Computed values

Q: What does WC give for W2CSi [R-3m, No. 166]?
A: The electronic DOS in a window of about ±0.2 eV centered on the Fermi energy is 0.555 states/eV per atom and the average Fermi velocity is 5.020 10⁵ m/s.

Task: estimate the GFN1-xTB (tight binding) result for β-trisilicon tetranitride [P6_3/m, No. 176] (+0.75% (0001) biaxial strain).
Answer: average volume per atom 11.4 Å³ per atom
Measurements on unstrained Si3N4 (P63/m) find a volume of 10.39 Å³/atom (200 K, diffraction).

Q: What does LDA give for ZB gallium monoarsenide ([110]–[001] shear strain: +1.5%)?
A: The lowest Γ-point phonon frequency excluding acoustic modes (imaginary reported as negative) is 271.4 cm-1.

Task: estimate the PBEsol result for RhPb [P6_3/mmc, No. 194] (constrained to the RhSn lattice) (remark: without LO-TO splitting).
Answer: highest Γ-point phonon frequency 199 cm-1

Q: What does LDA give for ReMoS4 [P-3m1, No. 164] (constrained to the TaMoS4 lattice)?
A: The electronic DOS in a window of about ±0.4 eV centered on the Fermi energy is 0.487 states/eV per atom.

Q: What does PET-OMat-S (machine-learned potential) give for Mo3Mn3IrPt [Pm, No. 6] (+1.5% (001) biaxial strain)?
A: The energy difference ΔE with respect to the unstrained lattice is 7.079 meV/atom and the mean in-plane stress (negative in compression) is 4.616 GPa.

Q: What does MACE-MPA-0 (machine-learned potential) give for MoMn [Pm-3m, No. 221]?
A: The average volume per atom is 13.2 Å³ per atom.

Q: What does PBE give for Fe2PtNi [Cmmm, No. 65]?
A: The magnetic moment is 1.63 μ_B/atom.